Computed values

UCuP₂ (#129); PBEsol+SOC; total magnetic moment per atom: 0.41 Bohr magnetons per atom; vs experiment: UCuP2 (I4/mmm): saturation moment per atom = 0.245 μB (single crystal, magnetisation)
VSn₂PtS₈ (#10), -2.4% uniaxial strain along [100]; OFR2; total magnetic moment per atom: 0.08 Bohr magnetons per atom
Ti3NbZn8 (P3m1); DFT-PBEsol; total magnetic moment per atom: 0.26 Bohr magnetons per atom
barium cobalt niobate (#164); AM05; total magnetic moment per atom: 0.20 Bohr magnetons per atom; vs experiment: saturation moment per atom = 0.14 μB (powder, in a saturating field, 0.64 K, high-field VSM)